| crystal | space group | system | functional | result | experimental value |
|---|---|---|---|---|---|
| tetragonal Ag1 Ge2 Sr1 Zn1 | I4̄m2, No. 119 | - | DFT-HSE06 | lowest optical phonon at the zone centre (negative if imaginary) 57.03 cm⁻¹ | - |
| Ag2CdPbS2Se2 | Fmm2 | +1.2% shear strain between [100] and [010] | MACE-MPA-0 (machine-learned potential) | lowest optical phonon at the zone centre (negative if imaginary) 32.52 cm⁻¹ | - |
| tetragonal Ag1 Nb2 | P4/nmm, No. 129 | - | DFT-PBEsol | lowest optical phonon at the zone centre (negative if imaginary) 74.33 cm⁻¹; resistivity from phonons at 300 K (in the basal plane) 30.99 μΩ cm; resistivity from phonons at 300 K (along c) 27.72 μΩ cm; electron-phonon coupling constant λ 0.628; electrons' mean free path at 300 K 4.849 nm | - |
| tetragonal B1 Cu2 Ga1 S4 | I4̄, No. 82 | +4.5% uniaxial strain along [100], other dimensions held | DFT-HSE06 | lowest optical phonon at the zone centre (negative if imaginary) 75.47 cm⁻¹ | - |
| rhombohedral Ag1 Co1 Cu3 | R3m, No. 160 | - | DFT-PBEsol | lowest optical phonon at the zone centre (negative if imaginary) 60.12 cm⁻¹ | - |
| Ag8CuNi | Cmmm | +3% biaxial strain in the (001) plane | PET-OMAD-S (machine-learned potential) | lowest optical phonon at the zone centre (negative if imaginary) 56.59 cm⁻¹ | - |
| In1 N1 | - | - | vdW-DF3-opt1 | lowest optical phonon at the zone centre (negative if imaginary) 83.86 cm⁻¹ | - |
| Au2CdZn | P4/mmm | - | DFT-r2SCAN | lowest optical phonon at the zone centre (negative if imaginary) 53.43 cm⁻¹ | - |
| cubic Ni1 Sb1 Y1 | F4̄3m, No. 216 | -3.6% biaxial strain in the (001) plane | DFT-PBEsol | lowest optical phonon at the zone centre (negative if imaginary) 168.9 cm⁻¹; mean lattice thermal conductivity at 300 K 12.30 W/(m K); lattice thermal conductivity across the c axis at 300 K 13.29 W/(m K); lattice thermal conductivity along the c axis at 300 K 10.33 W/(m K); mean lattice thermal conductivity at 300 K with a single isotope of each element 12.62 W/(m K) | unstrained Ni1 Sb1 Y1 (F-43m): thermal conductivity 2.3 W/(m K) (300 K, lattice part) |
| tetragonal ordered Hf₀.₂₅Ti₀.₇₅Zn | I4/mmm, No. 139 | - | DFT-HSE06 | lowest optical phonon at the zone centre (negative if imaginary) 41.32 cm⁻¹ | - |
| trigonal Ga3 N1 P1 Sb1 | P3m1, No. 156 | - | MACE-MPA-0 (machine-learned potential) | lowest optical phonon at the zone centre (negative if imaginary) 40.87 cm⁻¹ | - |
| triclinic ordered BaGaTa₀.₅Nb₀.₅O₅ | P1̄, No. 2 | +1.2% biaxial strain in the (001) plane | DFT-r2SCAN | lowest optical phonon at the zone centre (negative if imaginary) 64.09 cm⁻¹; mean electronic relative permittivity 4.163; long-wavelength refractive index (mean over directions) 2.040 | - |